First-principles data

We ran HSEsol on indium oxide (C2/m) and found that its calculated smallest direct gap is 2.167 eV. Experimentally, In2O3 (Ia-3) has a band gap of 2.7 eV.
When MgZn$_{3}$SnO$_{6}$ (R3m) (+0.5% [1$\bar{1}$00] uniaxial strain) is calculated with PBE, the calculated smallest direct gap is 0.196 eV.
When orthorhombic strontium zirconate (Pnma) (+1.5% [010] uniaxial strain) is calculated with rev-vdW-DF2, the calculated smallest direct gap is 3.680 eV.
We ran PBE0@PBE on MgZn$_{3}$O$_{4}$ (I$\bar{4}$2m) (+2.4% (001) biaxial strain, out-of-plane dimension fixed) and found that its calculated smallest direct gap is 3.642 eV. As measured, MgZn3O4 (alloy, P63mc) has a band gap of 3.83 eV (film, optical absorption).